Ba₃GaSe₅ (#12) by r2SCAN+rVV10 -> formation energy -1.8 eV/atom
KHC2O (P1) by r2SCAN+rVV10 -> formation energy -0.8 eV/atom
GeSiSb₂As₂ (#55) by DFT (r2SCAN) -> formation energy 0.0 eV/atom
Co₄BeGeB₂ (#140) by DFT (r2SCAN) -> formation energy -0.2 eV/atom
CaBePH (#129) by hybrid DFT (HSE06) -> formation energy -0.8 eV/atom
Y₃RuO₇ (#20) by DFT (r2SCAN) -> formation energy -3.1 eV/atom
YZrPt₂ (#38) by DFT (r2SCAN) -> formation energy -1.2 eV/atom
Ba₄Mn₄MoO₃(PO₄)(P₂O₇)₃ (#1) by r2SCAN+U -> formation energy -2.7 eV/atom
GeSi₃ (#115) by r2SCAN+rVV10 -> formation energy 0.0 eV/atom
NaHoGe₂Te₄ (#166) by r2SCAN+rVV10 -> formation energy -0.7 eV/atom
YAgPd₆O₈ (#200) by DFT (r2SCAN) -> formation energy -1.1 eV/atom
NiB (Pnma) by revTPSS -> formation energy -0.3 eV/atom; vs expt.: NiB (Cmcm): formation enthalpy = -46 kJ/mol (quoted from thermochemical reference data)
RbSr₅Cr₈P₈ (#38) by r2SCAN+rVV10 -> formation energy -0.7 eV/atom
GaAlO₃ (#33) by r2SCAN+rVV10 -> formation energy -2.7 eV/atom
Ca3YSc8O16 (Pm) by DFT (r2SCAN) -> formation energy -3.7 eV/atom
Hf₂NbC₃ (#164) by DFT (r2SCAN) -> formation energy -1.0 eV/atom
KSr₃N₆ (#129) by r2SCAN+rVV10 -> formation energy -0.6 eV/atom
ZnV₂O₆ (#15) by r2SCAN+U+rVV10 -> formation energy -2.2 eV/atom
GaAl₂BC₃ (#186) by r2SCAN+rVV10 -> formation energy 0.0 eV/atom
Ag24(CO4)(AsO4)6(SO4) (R3) by hybrid DFT (HSE06) -> formation energy -0.7 eV/atom
Cu₃PS₄ (#121) by DFT (r2SCAN) -> formation energy -0.4 eV/atom
NaLiAl2Te4 (I-4) by r2SCAN+rVV10 -> formation energy -0.8 eV/atom
LiPt₂Be (#225) by DFT (PBEsol) -> formation energy -0.7 eV/atom
Rb₂PuO₄ (#139) by DFT (r2SCAN) -> formation energy -2.5 eV/atom